L10 PdFe (P4/mmm, No. 123) by PBE -> lattice constant a 2.715 Å, lattice constant c 3.765 Å, density 9.706 g/cm³, mean distance to the nearest neighbour 2.689 Å [lab value: a = 2.73, c = 3.73 Å (L1_0, small primitive tetragonal cell)]
orthorhombic FeNa3P2 (Ibam, No. 72) by PBE -> lattice constant a 6.831 Å, lattice constant b 13.02 Å, lattice constant c 5.698 Å
orthorhombic AlSc3YN5 (Imm2, No. 44) by r²SCAN -> lattice constant a 3.163 Å, lattice constant b 4.590 Å, lattice constant c 15.89 Å, density 4.617 g/cm³, mean distance to the nearest neighbour 2.195 Å, shortest distance from Y to its first shell of neighbours 2.296 Å
monoclinic Mo7Ti (P2/m, No. 10) by PBE -> lattice constant a 2.750 Å, lattice constant b 8.918 Å, lattice constant c 5.231 Å, density 9.458 g/cm³, mean distance to the nearest neighbour 2.723 Å, β of the conventional cell 100.0 °
BaPbHf2O6 (P4/mmm), -3% biaxial strain in the (001) plane by LDA -> lattice constant a 3.962 Å, lattice constant c 8.298 Å, density 10.17 g/cm³, mean distance to the nearest neighbour 2.164 Å, shortest distance from Hf to its first shell of neighbours 1.981 Å, longest distance from Hf to its first shell of neighbours 2.094 Å
Mg5ZnO6 (Cmmm) by PBEsol -> lattice constant a 4.222 Å, lattice constant b 12.67 Å, lattice constant c 4.221 Å, density 4.163 g/cm³, mean distance to the nearest neighbour 2.102 Å
monoclinic GeSi4 (C2, No. 5) by PBEsol -> lattice constant a 12.24 Å, lattice constant b 5.473 Å, lattice constant c 8.653 Å, density 2.998 g/cm³, mean distance to the nearest neighbour 2.360 Å, β of the conventional cell 135.0 °
Eu2Pt2Sn (P4/mbm) by PBE+U -> lattice constant a 7.478 Å, lattice constant c 4.447 Å
Sr2RuSnO6 (P4/mmm), at 5 GPa by r²SCAN -> lattice constant a 5.632 Å, lattice constant c 3.952 Å, density 6.503 g/cm³, mean distance to the nearest neighbour 2.139 Å, shortest distance from Ru to its first shell of neighbours 1.970 Å, longest distance from Ru to its first shell of neighbours 1.976 Å
rhombohedral Al4C3 (R-3m), +4.5% biaxial strain in the (11-20) plane by PBEsol -> lattice constant a 3.436 Å, lattice constant c 26.11 Å, density 2.778 g/cm³, mean distance to the nearest neighbour 2.007 Å, shortest distance from C to its first shell of neighbours 1.978 Å, longest distance from C to its first shell of neighbours 2.312 Å [lab value: unstrained Al4C3 (D71, R-3m): a = 3.339, c = 24.996 Å, density = 2.95 g/cm³]
monoclinic HfGeSi4N8 (Pm, No. 6), +1.2% isotropic strain within the (001) plane by PBEsol -> lattice constant a 7.897 Å, lattice constant b 3.052 Å, lattice constant c 7.814 Å, density 4.748 g/cm³, mean distance to the nearest neighbour 1.766 Å, shortest distance from Hf to its first shell of neighbours 1.949 Å
BaPbTi2O6 (P4/mmm) by PBEsol -> lattice constant a 3.947 Å, lattice constant c 7.881 Å, density 7.254 g/cm³, mean distance to the nearest neighbour 2.129 Å
2H-MnBaO3 (P63/mmc, No. 194), non-spin-polarized by PBEsol -> lattice constant a 5.635 Å, lattice constant c 4.722 Å, density 6.144 g/cm³, mean distance to the nearest neighbour 2.064 Å [lab value: MnBaO3 (P63/mmc): a = 5.699, c = 4.815 Å (diffraction); MnBaO3 (β, hexagonal, P63/mmc): density = 6.11 g/cm³ (X-ray density)]
cubic Zn2Cu2Ni3Mg6 (I-43m, No. 217) by PBE -> lattice constant a 9.268 Å
Ge2SbGaTe5 (P3m1), +3% biaxial strain in the (0001) plane by rev-vdW-DF2 -> lattice constant a 4.320 Å, lattice constant c 16.15 Å, density 6.199 g/cm³, mean distance to the nearest neighbour 2.959 Å, shortest distance from Ga to its first shell of neighbours 2.826 Å, longest distance from Ga to its first shell of neighbours 3.111 Å
orthorhombic MnY2BaO5 (Immm, No. 71) by PBEsol -> lattice constant a 3.755 Å, lattice constant b 5.738 Å, lattice constant c 11.42 Å, density 6.075 g/cm³, mean distance to the nearest neighbour 2.206 Å, shortest distance from Y to its first shell of neighbours 2.219 Å
Si3Ge2C3 (Cmm2), -1.5% biaxial strain in the (001) plane by PBE -> lattice constant a 6.593 Å, lattice constant b 6.701 Å, lattice constant c 4.819 Å, density 4.142 g/cm³, mean distance to the nearest neighbour 2.007 Å, shortest distance from C to its first shell of neighbours 1.948 Å
GaAlAs2 (C222), -1.5% biaxial strain in the (010) plane by PBE -> lattice constant a 5.663 Å, lattice constant b 17.50 Å, lattice constant c 5.665 Å, density 4.376 g/cm³, mean distance to the nearest neighbour 2.473 Å, shortest distance from As to its first shell of neighbours 2.469 Å
hexagonal SnWSe4 (P-6m2, No. 187), +1.2% isotropic strain within the (0001) plane by rev-vdW-DF2 -> lattice constant a 3.550 Å, lattice constant c 12.82 Å, density 7.338 g/cm³, mean distance to the nearest neighbour 2.664 Å, shortest distance from Se to its first shell of neighbours 2.602 Å, longest distance from Se to its first shell of neighbours 2.725 Å
trigonal TaSi2C3 (P3m1, No. 156) by PBEsol -> lattice constant a 3.157 Å, lattice constant c 8.046 Å, density 6.530 g/cm³, mean distance to the nearest neighbour 1.931 Å, shortest distance from Ta to its first shell of neighbours 2.038 Å, longest distance from Ta to its first shell of neighbours 2.153 Å
Zr3TaCr2 (Fd-3m) by PBE -> lattice constant a 12.11 Å
rhombohedral GaIn3P4 (R3m, No. 160) by PBEsol -> lattice constant a 4.080 Å, lattice constant c 40.07 Å, density 4.641 g/cm³, mean distance to the nearest neighbour 2.471 Å
hexagonal MoTiN2 (P-6m2, No. 187), external pressure of 6 GPa by PBE -> lattice constant a 2.850 Å, lattice constant c 5.550 Å, density 7.311 g/cm³, mean distance to the nearest neighbour 2.144 Å, shortest distance from Mo to its first shell of neighbours 2.136 Å, longest distance from Mo to its first shell of neighbours 2.136 Å
V5BO9 (Cmc21) by PBE+U -> lattice constant a 6.156 Å, lattice constant b 16.02 Å, lattice constant c 8.361 Å